HSEsol predicts that a substitutional C impurity at the N site in InGa$_3$N$_2$As$_2$ (Cmm2, orthorhombic) (1 out of 8) has a D(E) averaged from about 0.4 eV below to about 0.4 eV above E$_F$ of 0.109 states/eV per atom.
DFT-PBEsol gives BaSbO$_3$ (C2/m, monoclinic) (remark: doubtful) a hole eff. mass (directional harmonic avg.) of 0.621 m0.
DFT-PBEsol gives Ti$_3$Nb$_3$C$_2$N$_4$ (Pm, monoclinic) a D(E) averaged from about 0.4 eV below to about 0.4 eV above E$_F$ of 0.392 states/eV per atom.
DFT-r2SCAN predicts that a neutral O vacancy in Ba$_2$AuO$_2$Cl (R$\bar{3}$m, rhombohedral) (42-atom host supercell) has a displacement d$_{max}$ of the most displaced host atom of 0.445 angstrom.
DFT-r2SCAN predicts that Cd$_2$PbGeP$_4$ (I$\bar{4}$, tetragonal) has a density of 5.280 g/cm^3, an average nearest-neighbor distance of 2.433 angstrom, an a of 5.879 angstrom, a cell length c of 11.44 angstrom, an avg. distance from Ge to its 4 NNs of 2.339 angstrom and an avg. distance from Pb to its 4 NNs of 2.614 angstrom.
vdW-DF-cx predicts that Ge$_2$SnCl$_4$F$_4$ (C2/m, monoclinic) has a computed band gap E$_g$ of 1.94 eV.
DFT-r2SCAN predicts that a neutral N antisite on the Cr site in chromium rhodium nitride Cr$_2$RhN (P$\bar{6}$m2, hexagonal) (36-atom host supercell) has an average outward breathing displacement of the defect's nearest neighbours of 0.053 angstrom and a displacement d$_{max}$ of the most displaced host atom of 0.244 angstrom.
DFT-PBEsol predicts that Sc2TeSe (R3m) has a D(E) averaged from about 0.4 eV below to about 0.4 eV above E$_F$ of 0.442 states/eV per atom.
vdW-DF predicts that a substitutional Se impurity at the Br site (site 2 of 2) in Ca$_4$PAsBr$_2$ (P2/m, monoclinic) (1 out of 8) (remark: doubtful) has a total spin magnetic moment of the cell of 0.000 μ_B and a maximum local spin moment of 0.000 μ_B.
AM05 predicts that a substitutional Cl impurity at the Se site (next to 3 Mg and 3 Sc) in magnesium scandium selenide MgScSe$_2$ (P$\bar{3}$m1, trigonal) (1 out of 18) (remark: doubtful: it includes the strain energy of another functional's geometry) has a substitution energy E$_{sub}$ of 1.01 eV.
DFT-r2SCAN gives CsKH$_2$Br$_4$ (I422, tetragonal) (remark: doubtful) a hole eff. mass (directional harmonic avg.) of 1.178 m0.
HSE12s predicts that a 2D form of chromium cobalt telluride Cr$_3$CoTe$_8$ (C2/m, monoclinic) (number of layers: 2) has a D(E) averaged from about 0.2 eV below to about 0.2 eV above E$_F$ of 0.341 states/eV per atom, a near-E$_F$ spin polarization of 19.06 % and a maximum local spin moment of 3.361 μ_B.
DFT-PBEsol predicts that the (110) surface of GdPdBi (F-43m) (11.8 Å film) has a D(E) averaged from about 0.2 eV below to about 0.2 eV above E$_F$ of 0.498 states/eV per atom, a near-E$_F$ spin polarization of -65.39 % and a maximum local spin moment of 6.977 μ_B.
DFT-HSE06 predicts that a (100) slab of Mg-Pt-Ni compound MgPt$_2$Ni (I4/mmm, tetragonal) (3.9 Å thick film) (remark: doubtful) has a D(E) averaged from about 0.2 eV below to about 0.2 eV above E$_F$ of 0.277 states/eV per atom and a near-E$_F$ spin polarization of 17.51 %.
MACE-MPA-0 (machine-learned potential) predicts that a substitutional Cd impurity at the Ga site (site 3 of 5) in Rh-Ga compound Rh$_3$Ga$_5$ (P$\bar{1}$, triclinic) (1 out of 20) has a substitution energy E$_{sub}$ of 1.09 eV.
DFT (LDA) predicts that a substitutional W impurity at the Ta site in gamma′-TaCo$_3$ (doped with 25% tungsten) has a D(E) averaged from about 0.4 eV below to about 0.4 eV above E$_F$ of 1.011 states/eV per atom.
DFT-PBEsol predicts that the (010) surface of ScTa2Ru (Immm) (4.5 Å film) has a D(E) averaged from about 0.2 eV below to about 0.2 eV above E$_F$ of 1.230 states/eV per atom.
DFT-r2SCAN predicts that a neutral Sn antisite on the Fe site in Fe-Co-Sn compound FeCoSn$_4$ (I422, tetragonal) (24-atom host supercell) (remark: doubtful) has a total spin magnetic moment of the cell of 10.94 μ_B.
DFT-r2SCAN predicts that the Hf-Rh-Zn compound Hf$_5$Rh$_4$Zn (P4/mmm, tetragonal) has a D(E) averaged from about 0.2 eV below to about 0.2 eV above E$_F$ of 0.661 states/eV per atom.
DFT-r2SCAN predicts that Y substituting for V in rutile VO2 (P42/mnm) (1 in 8) has a substitution energy E$_{sub}$ of -1.58 eV.
DFT-r2SCAN predicts that the (110) surface of HfPdCu (P4/mmm) (9.5 Å film) has a surface energy of 1.70 J/m².
N12 gives the calcium aluminum gallium oxide Ca$_2$AlGaO$_5$ (P1, triclinic) (remark: doubtful: it includes the strain energy of another functional's geometry) a mixing energy relative to Ca$_2$Ga$_2$O$_5$ and Ca$_2$Al$_2$O$_5$ in the Ima2 structure of 2.034 meV per atom.
DFT-r2SCAN gives the neutral Ca self-interstitial in Ca-La-Au compound CaLa$_5$Au$_6$ (C2/m, monoclinic) (24-atom host supercell) a displacement d$_{max}$ of the most displaced host atom of 1.419 angstrom.
As measured, Zn2TaN3 (alloy, P63mc) has a band gap of 2.4 eV (film, UV-Vis absorption). SCAN+rVV10 predicts that the (100) surface of Zn2TaN3 (Cmc21) (4.9 Å film) has a computed band gap E$_g$ of 2.32 eV.